{"formula": "HfSe2", "case": "ultrathin sheet, biaxial strain ε∥ = +1.6%", "xc": "r2SCAN", "strain energy per atom [meV per atom]": 4.741, "mean in-plane stress (σxx + σyy)/2 (negative in compression) [N/m]": 1.342}
{"formula": "Al2AsGa2P3", "sg": "Pm", "case": "uniaxially strained by +1.6% along [100]", "xc": "LDA", "hole effective mass (harmonic mean over directions) [m_e]": 0.287, "strain energy per atom [meV per atom]": 2.641, "axial stress under uniaxial loading (tensile positive) [GPa]": 2.568}
{"formula": "Al2O3", "sg": "R-3", "experiment": "Al2O3 (R-3c): shear modulus = 163.2 GPa (295 K, Voigt-Reuss-Hill average of measured elastic constants); Al2O3 (phase not stated): Young's modulus = 400 GPa (bulk value)", "xc": "CHGNet 0.3.0 (machine-learned potential)", "modulus of rigidity (Hill average) [GPa]": 97.36, "Young's modulus (Voigt–Reuss–Hill average) [GPa]": 243.9, "elastic tensor component C11 [GPa]": 371.0, "elastic tensor component C12 [GPa]": 129.4, "elastic tensor component C13 [GPa]": 64.38, "elastic tensor component C33 [GPa]": 261.7}
{"formula": "rock-salt NSc", "case": "biaxial ε∥ = +3%, (111) plane", "experiment": "unstrained NSc (Fm-3m): volume = 10.94 Å³/atom (diffraction)", "xc": "PBEsol", "volume per atom [Å³ per atom]": 11.7}
{"formula": "ordered Sc0.75In0.25N", "sg": "P21/m", "case": "uniaxially strained by +1.5% along [100], zero transverse strain", "xc": "SCAN", "average electron effective mass [m_e]": 0.45}
{"formula": "Se4TaTe4W3", "sg": "P3m1", "xc": "r2SCAN", "density of states within about 0.4 eV of the Fermi energy [states/eV per atom]": 0.203}
{"formula": "F3SnTl", "sg": "Pm-3m", "xc": "r2SCAN", "volume per atom [Å³ per atom]": 20.1}
{"formula": "SnSi3C4", "sg": "P-43m", "case": "-1.2% uniaxial strain along [111]", "xc": "PBEsol", "remark": "without LO-TO splitting", "highest Γ-point phonon frequency [cm^-1]": 794}